First-principles data

When trigonal Mn2Fe [P-3m1] is calculated with DFT-PBE (remark: doubtful), the E_form is 0.1 eV per atom. When orthorhombic HfPbO2S [Pmm2] (at 4 GPa) is calculated with HSE06@PBE, the calculated electronic band gap is 1.9 eV. When hexagonal BiInS2 [P-6m2] (at 3 GPa) is calculated with r2SCAN+SOC, the volume per atom is 26 Å³ per atom. When BaTiO3 (P4mm) is measured, the formation enthalpy is -1660 kJ/mol (298 K, Barin's thermochemical tables). When hexagonal barium titanium oxide (BaTiO3) [P6_3/mmc] is calculated with DFT-PBE, the E_form is -2.9 eV per atom. When rhombohedral ordered Mg0.5Zn0.5GeO3 [R3] (-2.4% uniaxial strain along [11-20], other dimensions held) is calculated with DFT-PBEsol, the mean distance to the closest neighbouring atom is 1.891 Å, the min. Ge–1NN distance is 1.854 Å and the longest Ge–X distance (X = first-shell neighbor) is 1.962 Å. We ran PW91 on a two-dimensional structure of gallium(II) selenide (GaSe) (+1% uniaxial strain along a shortest lattice vector) and found that its ionisation energy is 5.9 eV. When SnO2 (P42/mnm) at ambient pressure is measured, the electron mass is 0.3 m_e (density-of-states). We ran DFT-PBE on cassiterite (stannic oxide) (at 12 GPa) and found that its effective mass of electrons is 0.16 m_e. We ran DFT-HSE06 on trigonal HfSiC2 [P3m1] and found that its calculated electronic band gap is 1.9 eV. When CaCdNi4O8 [F-43m] is calculated with DFT (LDA), the magnetic moment per atom is 0.3 μB/atom. We ran DFT-PBE on orthorhombic Al6TaTi [Cmmm] (-3% biaxial strain in the (001) plane) and found that its density of states within about 0.2 eV of the Fermi energy is 0.293 states/eV per atom. We ran MACE-MPA-0 (machine-learned potential) on orthorhombic Mo2VSi6 [Fmmm] (-1.5% biaxial strain in the (100) plane) and found that its volume per atom is 13 Å³ per atom. When hexagonal WAs [P6_3mc] is calculated with DFT-PBEsol (remark: doubtful), the Fermi velocity averaged over the Fermi surface is 3.469 10⁵ m/s. We ran DFT-PBE on MnVO4 [Cmmm] (-2% biaxial strain in the (001) plane) and found that its calculated electronic band gap is 0.0 eV. We ran DFT-r2SCAN on monoclinic SnZrPb2O6 [Cm] and found that its volume per atom is 14 Å³ per atom. In experiments on unstrained AgBr (Fm-3m), the hole mass is 0.79 m_e (single crystal, polaron mass; one of two values from band anisotropy, cyclotron resonance). We ran DFT (LDA) on AgBr [F-43m] (+0.5% biaxial strain in the (001) plane) and found that its direction-averaged hole mass mh (harmonic mean) is 0.492 m_e. When a sheet of WMoS4 (-1.5% biaxial strain in its plane) is calculated with GLLB-SC (remark: doubtful), the effective mass of electrons is 0.66 m_e. When orthorhombic ordered Sn0.5Si0.5ZrO4 [Cmm2] is calculated with rigid-ion Morse (force field) (remark: without LO-TO splitting), the highest phonon wavenumber at q = 0 (without LO–TO splitting) is 970 cm^-1. When ZrTi7Si8 [Pmmm] (+2% uniaxial strain along [100]) is calculated with MACE-MPA-0 (machine-learned potential), the volume per atom is 15 Å³ per atom. When orthorhombic VTi2WS8 [Cmm2] (+2.4% biaxial strain in the (001) plane) is calculated with PET-MAD-S 1.6 (machine-learned potential), the volume per atom is 19 Å³ per atom. We ran DFT (LDA) on monoclinic NiFeS4 [P2/m] (-1% uniaxial strain along [100]) and found that its longest S–X distance (X = first-shell neighbor) is 2.291 Å and its strain averaged over the two transverse directions is 0.278 %. We ran rev-vdW-DF2 on 2H-niobium disulphide (at 4 GPa) and found that its volume per atom is 18 Å³ per atom. When tetragonal ordered Ba0.5Sr0.5TaO3 [P4/mmm] is calculated with PET-OMat-S (machine-learned potential), the isotropic shear modulus μ (Hill approximation) is 74.27 GPa, the modulus of elasticity (Hill average) is 195.6 GPa, the C11 is 342.5 GPa, the C12 is 99.16 GPa, the C13 is 93.35 GPa and the C33 is 345.3 GPa. We ran PET-MAD-S 1.6 (machine-learned potential) on TaNbP2 [Pmm2] (+1.6% uniaxial strain along [010]) and found that its volume per atom is 16 Å³ per atom. When orthorhombic InBN2 [Amm2] is calculated with rev-vdW-DF2 (remark: without LO-TO splitting), the highest phonon wavenumber at q = 0 (without LO–TO splitting) is 1312 cm^-1. When TiTe2 (P-3m1) is measured, the volume is 26.76 Å³/atom (diffraction). When CdI2-type titanium(IV) telluride is calculated with DFT-PBEsol, the volume per atom is 25 Å³ per atom. We ran DFT-PBEsol on a two-dimensional structure of GeSc2S2Te2 (+2% biaxial strain in its plane) and found that its calculated electronic band gap is 0.0 eV. Experimentally, unstrained HfSiO4 (I41/amd) has a volume of 10.73 Å³/atom (diffraction). We ran PET-OMAD-S (machine-learned potential) on HfSiO4 [Cmmm] (-2% biaxial strain in the (001) plane) and found that its volume per atom is 10 Å³ per atom. We ran r2SCAN+rVV10 on orthorhombic Al3As2Sb [Imm2] and found that its effective mass of electrons is 0.32 m_e. When rhombohedral Ga2Fe3Mo3 [R-3m] is calculated with DFT-PBEsol, the E_form is 0.0 eV per atom. We ran MACE-MPA-0 (machine-learned potential) on a sheet of PtSSe (+3% biaxial strain in its plane) and found that its E_strained − E_unstrained is 18.51 meV/atom and its average in-plane stress (tensile positive) is 2.521 N/m. We ran PBEsol+D3 on rhombohedral arsenic(III) iodide (AsI3) [R-3] (at 1 GPa) and found that its direction-averaged hole mass mh (harmonic mean) is 0.918 m_e. We ran DFT-PBEsol on rhombohedral Mn2Te3 [R-3] and found that its density of states within about 0.2 eV of the Fermi energy is 0.753 states/eV per atom and its maximum local spin moment is 2.522 μ_B.